{"formula": "Nb2Se3Te", "sg": "P3m1", "xc": "rSCAN", "remark": "doubtful: it includes the strain energy of another functional's geometry", "formation enthalpy [eV/atom]": -0.8}
{"formula": "columbite TiO2", "case": "-1.5% uniaxial strain parallel to [001]", "xc": "GFN1-xTB (tight binding)", "volume per atom [Å^3/atom]": 9, "experiment": "unstrained TiO2 (P42/mnm): volume 10.38 Å³/atom (diffraction)"}
{"formula": "TiSnS4", "case": "2D sheet", "xc": "HSE06", "remark": "doubtful: the step to a band edge, which was taken from another method's bands, may not hold here", "calculated band-gap energy [eV]": 0.8}
{"formula": "In3Al2Sb5", "sg": "C2", "xc": "HSE06@PBE", "calculated lowest direct bandgap [eV]": 0.907}